Calculated properties

| Crystal | Space group | Case | Method | Remark | Result | observed |
|---|---|---|---|---|---|---|
| Ru4GaGe3 | Im-3m, cubic | - | r2SCAN | - | bulk modulus 234 GPa | - |
| Zr4C3N | Pm-3m, cubic | - | r2SCAN | - | volume 12.8 Å³ per atom | - |
| LiCaLaTeO6 | Pc | - | HSE06 | - | calculated band gap 5.57 eV | - |
| Mo2GeN | P6_3/mmc, hexagonal | - | r2SCAN | the magnetic order is undecided | largest atomic moment 0.31 μB; magnetisation 0.00 T; size of the spin polarisation at Fermi level 0.00 %; lead of parallel spins over the best other order 0.0 meV per magnetic atom | - |
| Hf3N4 | P2_1/m, monoclinic | - | r2SCAN | - | density 10.34 g/cm³; energy above competing phases 70 meV/atom; cohesive energy 7.27 eV/atom | Hf3N4 (cubic (c-Hf3N4), I-43d): density 13.06 g/cm³ |
| ordered CdTe0.5S0.5 | P-4m2, tetragonal | - | r2SCAN+rVV10 | - | bulk modulus 51 GPa | - |
| In2SiO5 | C2/c, monoclinic | ion: O, by: vacancy, directions: 1 | r2SCAN (on a learned potential's structures, which DFT didn't relax again where its forces were small, with any size correction from that potential's own relaxations) | here with no correction for the supercell's size | migration barrier for O by vacancies along the easiest path 0.80 eV | - |
| CsScIr5Ge2 | P4/mmm, tetragonal | - | r2SCAN | - | density 11.64 g/cm³; cohesive energy 5.67 eV/atom; states at Fermi level 1.004 per eV per atom | - |
| NaSiSe2 | P2/c, monoclinic | - | r2SCAN+rVV10 | - | density 3.43 g/cm³; energy above competing phases 11 meV/atom; cohesive energy 3.69 eV/atom | - |
| clathrate-I Ba4Au3Ge20 | - | - | r2SCAN+rVV10 | - | volume 23.3 Å³ per atom | volume 23.32 Å³/atom (diffraction) |
| CsCuZrSe3 | Cmcm, orthorhombic | - | an optimally tuned hybrid (PBE-based, with a spin-orbit correction) | - | calculated excess of the least direct gap over the band gap, by the optimally tuned hybrid 0.00 eV | - |
| Pr2Ti2O7(110) surface | Fd-3m, cubic | - | r2SCAN | - | surface energy 1.07 J/m² | - |
| Pb2HfO6 | Pbcn, orthorhombic | - | r2SCAN+rVV10 | - | shear modulus 57 GPa; Young's modulus 152 GPa | - |
| NaYS2 | R-3m, rhombohedral | - | r2SCAN+rVV10, without spin-orbit coupling, at 300 K | - | density-of-states mass of the electrons 1.40 mₑ; density-of-states mass of the holes 2.29 mₑ | - |
| HfPtSn(111) surface | F-43m, cubic | - | r2SCAN | - | surface energy 1.76 J/m² | - |
| Cu2ReCl6 | P-3 | - | r2SCAN | - | shear modulus 6 GPa; Young's modulus 15 GPa | - |